Na6Cl5Br in Cmmm, -1.5% biaxial strain in the (010) plane, other dimensions held / GGA-PBE (remark: without LO-TO splitting) / top zone-centre optical mode 214 cm⁻¹
tetragonal Ge1 Mg1 O2 in P4mm / PBE+D3(BJ) / directional harmonic mean hole mass ⟨1/mh*⟩⁻¹ 1.367 m_e
rhombohedral Ga1 N2 Sc1 in R-3m / GW (G₀W₀@PBE) / calculated energy band gap 2.64 eV
zinc blende cadmium telluride / WC / V/N 34.4 Å³ per atom; vs experiment: volume = 34.01 Å³/atom (diffraction)